Calculated properties

F1 La1 O3 Te1 [P-1], ε_[100] = +1%, uniaxial by DFT-PBEsol → minimum optical phonon frequency ω_min at the Γ point (imaginary modes negative) 34.93 1/cm, average high-frequency dielectric constant 3.310, static refractive index n(0) averaged over directions 1.819
Sc2InGaN4 [Pm] by SOGGA (remark: without LO-TO splitting) → maximum zone-center phonon frequency (no LO-TO splitting) 645 1/cm
Ga5P3As2 [Cm] by MACE-MPA-0 (machine-learned potential) → Voigt–Reuss–Hill shear modulus 41.51 GPa, VRH-averaged elastic modulus E 105.5 GPa, Hill-averaged Poisson ratio 0.271, calculated Vickers hardness (empirical relation) 6.268 GPa, longitudinal wave velocity of the polycrystalline aggregate 5.429 km/s, isotropic aggregate VS 3.043 km/s
beta-Sn [I41/amd], biaxially strained by -0.8% in the (100) plane by DFT-PBEsol → mean density of states in a window of roughly ±0.2 eV centred on EF 0.464 states/eV per atom, average Fermi velocity 12.92 10⁵ m/s, energy relative to the unstrained structure 0.698 meV per atom, mean in-plane stress (negative in compression) -0.591 GPa
In1 Na1 Se1 Te1 [I212121] by rev-vdW-DF2 (remark: doubtful: it includes the strain energy of another functional's geometry) → E_form -0.64 eV atom⁻¹
Cl4 Ti1 [I-42m] by rVV10 → atomic volume 28.5 Å^3/atom; vs experiment: Cl4 Ti1 (P21/c): volume 29.62 Å³/atom (150 K, diffraction)
Ba2 C4 Ca1 Cd1 O12 [Pm] by r2SCAN+D4 → average high-frequency dielectric constant 2.835, static refractive index n(0) averaged over directions 1.684
Al1 Co1 Cu2 [Pmmm] by SevenNet-l3i5 (machine-learned potential) → Voigt–Reuss–Hill shear modulus 47.94 GPa, VRH-averaged elastic modulus E 130.4 GPa, Hill-averaged Poisson ratio 0.360, longitudinal wave velocity of the polycrystalline aggregate 5.431 km/s, isotropic aggregate VS 2.541 km/s, Debye temperature ΘD from the average sound velocity 372.9 K